Crystal	Space group	Case	Functional	Remark	Result	lab value
YAl2	I41/amd, tetragonal	compare: structure	PBEsol	-	volume calculated with the PBEsol functional 22.03 Å^3/atom; formation energy calculated with the PBEsol functional -0.398 eV atom⁻¹	YAl2 (Fd-3m): formation enthalpy -151 kJ/mol (298 K)
Ca5YGe3	Imm2, orthorhombic	compare: mixture	PBEsol	-	volume calculated with the PBEsol functional 29.16 Å^3/atom; formation energy calculated with the PBEsol functional -0.604 eV atom⁻¹	-
Th2O3Te	P4/nmm, tetragonal	compare: mixture	PBEsol	-	volume calculated with the PBEsol functional 17.71 Å^3/atom; formation energy calculated with the PBEsol functional -3.304 eV atom⁻¹	-
Sr15LaBiCr15O64	P-4, tetragonal	compare: mixture	PBEsol	-	volume calculated with the PBEsol functional 13.74 Å^3/atom; formation energy calculated with the PBEsol functional -2.395 eV atom⁻¹	-
PaAl3	Pm-3m, cubic	compare: structure	PBEsol	-	volume calculated with the PBEsol functional 19.45 Å^3/atom; formation energy calculated with the PBEsol functional -0.219 eV atom⁻¹	-
Mo20FeSi42	P2, monoclinic	compare: mixture	PBEsol	-	volume calculated with the PBEsol functional 13.17 Å^3/atom; formation energy calculated with the PBEsol functional -0.555 eV atom⁻¹; largest atomic magnetic moment calculated with the PBEsol functional 1.29 μ_B	-
AlB2	P6/mmm, hexagonal	compare: mixture	PBEsol	-	volume calculated with the PBEsol functional 8.47 Å^3/atom; formation energy calculated with the PBEsol functional -0.069 eV atom⁻¹	formation enthalpy -66.94 kJ/mol (298 K)
Al2Si2O7	P21/c, monoclinic	compare: mixture	PBEsol	-	volume calculated with the PBEsol functional 9.44 Å^3/atom; formation energy calculated with the PBEsol functional -2.916 eV atom⁻¹	Al2Si2O7 (metakaolinite): formation enthalpy -792.7 kcal/mol (298 K)
hcp Al	P63/mmc	compare: elements	PBEsol	-	volume calculated with the PBEsol functional 16.32 Å^3/atom; formation energy calculated with the PBEsol functional 0.032 eV atom⁻¹	Al (Fm-3m): volume 16.60 Å³/atom (diffraction)
NbZnAl2	P4/mmm, tetragonal	compare: mixture	PBEsol	-	volume calculated with the PBEsol functional 15.14 Å^3/atom; formation energy calculated with the PBEsol functional -0.293 eV atom⁻¹	-
Hf3Hg2N2	R-3m	compare: mixture	PBEsol	-	volume calculated with the PBEsol functional 15.53 Å^3/atom; formation energy calculated with the PBEsol functional -1.141 eV atom⁻¹	-
monoclinic NiP2	-	compare: structure	PBEsol	-	volume calculated with the PBEsol functional 14.21 Å^3/atom; formation energy calculated with the PBEsol functional -0.435 eV atom⁻¹	volume 14.59 Å³/atom (diffraction), formation enthalpy -40 kcal/mol (298 K)
LiRh3Ga2	P-3m1, trigonal	compare: mixture	PBEsol	-	volume calculated with the PBEsol functional 12.88 Å^3/atom; formation energy calculated with the PBEsol functional -0.647 eV atom⁻¹	-
Y6Nb3C8	P-31m, trigonal	compare: mixture	PBEsol	-	volume calculated with the PBEsol functional 14.57 Å^3/atom; formation energy calculated with the PBEsol functional -0.390 eV atom⁻¹; largest atomic magnetic moment calculated with the PBEsol functional 0.00 μ_B	-
L10 NiPt	-	compare: elements	PBEsol	-	volume calculated with the PBEsol functional 12.84 Å^3/atom; formation energy calculated with the PBEsol functional -0.087 eV atom⁻¹; largest atomic magnetic moment calculated with the PBEsol functional 0.70 μ_B	Pt0.5Ni0.5 (alloy, Fm-3m): formation enthalpy -9.264 kJ/mol (298 K, solid solution, from solid Pt and Ni)
Hf2AlN MAX phase	P63/mmc, hexagonal	compare: mixture	PBEsol	-	volume calculated with the PBEsol functional 15.41 Å^3/atom; formation energy calculated with the PBEsol functional -1.164 eV atom⁻¹	-
AgAl4O7	C2/m	compare: mixture	PBEsol	-	volume calculated with the PBEsol functional 10.42 Å^3/atom; formation energy calculated with the PBEsol functional -2.528 eV atom⁻¹	-
ErRu3Si2	Imma, orthorhombic	compare: mixture	PBEsol	4f levels left out	volume calculated with the PBEsol functional 15.45 Å^3/atom; formation energy calculated with the PBEsol functional -0.681 eV atom⁻¹	-
PbCu15Zn8GaSn7S32	P1, triclinic	compare: mixture	PBEsol	-	volume calculated with the PBEsol functional 19.68 Å^3/atom; formation energy calculated with the PBEsol functional -0.476 eV atom⁻¹	-
CoBe2	Cmmm	compare: elements	PBEsol	-	volume calculated with the PBEsol functional 8.25 Å^3/atom; formation energy calculated with the PBEsol functional -0.281 eV atom⁻¹; largest atomic magnetic moment calculated with the PBEsol functional 0.00 μ_B	-
Ba3Nb8HO13	Cmmm, orthorhombic	compare: mixture	PBEsol	-	volume calculated with the PBEsol functional 13.09 Å^3/atom; formation energy calculated with the PBEsol functional -2.476 eV atom⁻¹	-
K4Zr3Se6	R-3m, rhombohedral	compare: mixture	PBEsol	-	volume calculated with the PBEsol functional 26.75 Å^3/atom; formation energy calculated with the PBEsol functional -1.257 eV atom⁻¹	-
B20 OsSi	-	compare: mixture	PBEsol	-	volume calculated with the PBEsol functional 13.34 Å^3/atom; formation energy calculated with the PBEsol functional -0.407 eV atom⁻¹	volume 13.22 Å³/atom (diffraction), formation enthalpy -65.2 kJ/mol, or -0.338 eV/atom (298 K)
Y5Cu4Sb3	P-3m1, trigonal	compare: mixture	PBEsol	-	volume calculated with the PBEsol functional 23.09 Å^3/atom; formation energy calculated with the PBEsol functional -0.680 eV atom⁻¹	-
Lu2Hf3	Cmcm, orthorhombic	compare: mixture	PBEsol	-	volume calculated with the PBEsol functional 23.63 Å^3/atom; formation energy calculated with the PBEsol functional 0.026 eV atom⁻¹	-
SrY2Sc2Si2S	P4/nmm, tetragonal	compare: mixture	PBEsol	-	volume calculated with the PBEsol functional 23.23 Å^3/atom; formation energy calculated with the PBEsol functional -1.059 eV atom⁻¹; largest atomic magnetic moment calculated with the PBEsol functional 0.08 μ_B	-
KCrP	P4/nmm, tetragonal	compare: mixture	PBEsol	-	volume calculated with the PBEsol functional 26.92 Å^3/atom; formation energy calculated with the PBEsol functional -0.338 eV atom⁻¹; largest atomic magnetic moment calculated with the PBEsol functional 1.79 μ_B	-